Computed values

Formula	Space group	Case	Theory	Remark	Result	observed
SnGa<sub>4</sub>Se<sub>7</sub>	Pc	ε_[001] = -1%, uniaxial	r²SCAN	doubtful	direction-averaged hole mass m<sub>h</sub> (harmonic mean) 1.774 m_e	-
delafossite copper indium oxide	-	ε_[0001] = -1%, uniaxial	r²SCAN	without LO-TO splitting	highest optical phonon frequency at Γ 681 cm⁻¹	unstrained CuInO2 (3-layer polytype, R-3m): highest zone-centre phonon 678 cm⁻¹ (powder, Raman)
MnTa	Pmmn	-	PBE	not the ground state	average DOS within approximately ±0.4 eV of the Fermi level 1.250 states/eV per atom; DOS spin polarization near E<sub>F</sub> -14.64 %; maximum site-projected spin moment 2.574 μ_B	-
Pd5CoSi2Ge	Amm2	-	LDA	doubtful: it includes the strain energy of another functional's geometry	formation enthalpy -0.60 eV/atom	-
SrHfBi2Sb4	P4/mmm	+1% biaxial strain in the (001) plane	r²SCAN	doubtful	DOS(E<sub>F</sub>) 0.596 states/eV per atom	-
SmO	Fm-3m	at 12 GPa	LAK	-	average DOS within approximately ±0.2 eV of the Fermi level 0.948 states/eV per atom; average Fermi velocity 1.496 10⁵ m/s; DOS spin polarization near E<sub>F</sub> 85.23 %; maximum site-projected spin moment 5.399 μ_B	-
Sc2FeAlO6	P4/mmm	at 12 GPa	PBE+U	-	total magnetic moment per atom 0.29 μB per atom	-
ScBi<sub>2</sub>FeO<sub>6</sub>	R3	-2% (0001) biaxial strain	SevenNet-0 (machine-learned potential)	-	strain-induced change in total energy 6.964 meV/atom; average in-plane normal stress (+ tensile, − compressive) -4.065 GPa	-
Nb<sub>2</sub>O<sub>5</sub> (niobium pentoxide)	Pmmn	-	LDA	doubtful	lattice parameter along the a axis 3.797 angstrom; b lattice parameter 12.85 angstrom; mean nearest-neighbour distance 1.863 angstrom	-
Tl<sub>4</sub>AgInH<sub>8</sub>	Cmmm	-	WC	-	average DOS within approximately ±0.4 eV of the Fermi level 0.191 states/eV per atom	-
HfZrTi<sub>2</sub>O<sub>8</sub>	Pmm2	-	PBE	-	conduction-band effective mass 0.72 m_e	-
CdZn<sub>3</sub>S<sub>2</sub>Te<sub>2</sub>	P-4m2	-	r²SCAN	-	conduction-band effective mass 0.13 m_e	-